Formula; Symmetry; System; Method; Result; experiment
beta-magnesium antimonide; -; -; r2SCAN meta-GGA; average volume per atom 29 A^3/atom; Mg3Sb2 (P-3m1): volume 26.18 Å³/atom (diffraction)
MgCd2Sb6; F222; -; r2SCAN+rVV10; ΔE_f -0.1 eV/atom; -
wurtzite silicon carbide; -; carriers: electrons; PBEsol, with HSE06's band energies; "mobility of electrons along the most favourable axis, calculated with full matrix elements 2300 cm2/V·s; μ_n in the basal plane of a hexagonal, trigonal or tetragonal structure 1400 cm2/V·s; c-axis electron mobility 2300 cm2/V·s; μ(m*_DOS/m_0)^(3/2) for electrons 710 cm2/V·s; electron transport relaxation time τ_e 340 fs; magnitude of the thermoelectric power α for electron doping of 10¹⁸ cm⁻³ within that model 370 μV/K"; -
ZnTlRbSiTe₄; C2/c; (001) surface plane; r2SCAN meta-GGA; E_vac − E_VBM 4.6 eV; -
Ga₄Si₃P₃N₁₃; P4̄3n; -; HSE06 hybrid DFT; calculated smallest direct gap 4.35 eV; -
Rb4Re2O9; P21; -; r2SCAN0; calculated VBM–CBM gap 5.0 eV; -
Sn₃In₁₄Mg₃Y₄N₂₄; P3; -; r2SCAN meta-GGA; magnetic moment 0.0 Bohr magnetons per atom; -
TaSi₂P₄; R3m; -; r2SCAN+D4; "shear modulus μ 39 GPa; E 95 GPa"; -